When In₆As₂SbP₃ (space group Cm, #8) is calculated with revPBE, the calculated bandgap is 0.00 eV.

We ran DFT-HSE06 on InAl₂P₃ (space group I-4m2, #119) and found that its calculated bandgap is 2.25 eV.

We ran DFT-r2SCAN on the (110) surface of chalcopyrite CuGaSe2 (space group I-42d) (5.9 Å film) and found that its calculated bandgap is 0.78 eV. Measurements on bulk CuGaSe2 (chalcopyrite, I-42d) find a band gap of 1.68 eV (300 K).

When NbS (space group P-6m2, #187) is calculated with DFT-PBEsol, the calculated bandgap is 0.00 eV.

When the anatase TiO₂ (110) surface (space group I4₁/amd, #141) (5.3 Å slab) is calculated with DFT (LDA), the calculated bandgap is 2.82 eV. In experiments on bulk TiO2 (anatase, I41/amd), the band gap is 3.3 eV.

When a two-dimensional structure of BN (space group P-6m2, #187) (thickness of 2 layers) is calculated with HSE06@PBE, the calculated bandgap is 5.72 eV. Measurements on BN (P-6m2) find an optical gap of 6.15 eV (nanostructure, 1 layer, 4 K, deep-UV reflectance contrast).

When Sc3CuS3Te2 (space group P-62m) is calculated with revPBE, the calculated bandgap is 0.93 eV.

We ran DFT-r2SCAN on the Li₂AgCl₃ (010) surface (space group Immm, #71) (13.1 Å slab) and found that its calculated bandgap is 3.49 eV.

We ran DFT-PBE on the PbFCl-type BaHCl (100) surface (8.8 Å slab) and found that its calculated bandgap is 3.68 eV.

When YInAlGaO₆ (space group R3, #146) is calculated with HSE06@PBE, the calculated bandgap is 4.66 eV.

When the L10 NiZn (110) surface (space group P4/mmm, #123) (7.7 Å slab) is calculated with DFT (LDA), the calculated bandgap is 0.00 eV.

We ran DFT-r2SCAN on the B3 AlP (110) surface (9.7 Å slab) and found that its calculated bandgap is 1.31 eV. In the lab, bulk AlP (F-43m) shows a band gap of 2.45 eV (300 K, indirect).

We ran r2SCAN+rVV10 on Ge₂N₂O (space group Imm2, #44) and found that its calculated bandgap is 2.82 eV.

When the cubic TaC (001) surface (11.1 Å slab) is calculated with DFT-PBE, the calculated bandgap is 0.00 eV.

When Zn6Se3TeS2 (space group P2) is calculated with DFT-PBEsol, the calculated bandgap is 0.48 eV.

We ran DFT-PBE on the ordered Mg₀.₂₅Zn₀.₇₅O (11-20) surface (space group P3m1, #156) (4.9 Å slab) and found that its calculated bandgap is 1.86 eV. In the lab, Mg0.25Zn0.75O (alloy, wurtzite, P63mc) shows a band gap of 3.8 eV (film, 300 K, optical absorption).

We ran HSE06@PBE on a two-dimensional structure of ordered In₀.₅Ga₀.₅Se (space group C2/m, #12) (thickness 1 layer) and found that its calculated bandgap is 2.00 eV.

We ran PBE0 on MgGeO3 (space group C2/m) and found that its calculated bandgap is 5.23 eV. Experimentally, MgGeO3 (Pbca) has an optical gap of 5.68 eV (polycrystal, 295 K, diffuse reflectance).

When the HfSiC₂ (11-20) surface (space group P3m1, #156) (8.3 Å slab) is calculated with HSE06@PBE, the calculated bandgap is 2.01 eV.

When ordered K₀.₅Na₀.₂₅Li₀.₂₅AuS (space group Imm2, #44) is calculated with DFT-HSE06, the calculated bandgap is 3.17 eV.

When spinel CdAl₂O₄ (space group Fd-3m, #227) is calculated with DFT-PBEsol, the calculated bandgap is 2.71 eV.

When the TlNaF₂ (11-20) surface (space group R-3m, #166) (3.5 Å slab) is calculated with HSE06@PBE, the calculated bandgap is 5.26 eV.

We ran DFT-r2SCAN on ordered BiSbS₁.₅Te₀.₇₅Se₀.₇₅ (space group Pm, #6) and found that its calculated bandgap is 0.38 eV.

We ran AM05 on Nb₄CNS₂ (space group P-3m1, #164) and found that its calculated bandgap is 0.00 eV.

When the Ge (001) surface (space group P4₃2₁2, #96) (8.8 Å thick hydrogen-passivated film) is calculated with HSE06@PBE, the calculated bandgap is 2.02 eV.

We ran HSE06@PBE on the wurtzite ZnS (11-20) surface (space group P6₃mc, #186) (9.5 Å slab) and found that its calculated bandgap is 3.85 eV. When bulk ZnS (2H, P63mc) is measured, the band gap is 3.91 eV (2 K, gap at Gamma).

We ran WC on the ordered Mg₀.₄Zn₀.₆S (11-20) surface (space group R3m, #160) (3.9 Å slab) and found that its calculated bandgap is 3.50 eV.

We ran HSE06@PBE on Li2TaNbO6 (space group R-3) and found that its calculated bandgap is 4.83 eV.

When Hf₃S₄Se₂ (space group Cm, #8) is calculated with DFT-PBE, the calculated bandgap is 0.58 eV.

We ran DFT-HSE06 on BiInSe₂Te (space group R3m, #160) and found that its calculated bandgap is 0.74 eV.

We ran HSE06@PBE on ordered W₀.₇₅Mo₀.₂₅Se₀.₇₅S₀.₇₅Te₀.₅ (space group Pm, #6) and found that its calculated bandgap is 1.00 eV.

When the KO₃Br (11-20) surface (space group R3m, #160) (12.1 Å slab) is calculated with DFT-HSE06, the calculated bandgap is 5.78 eV.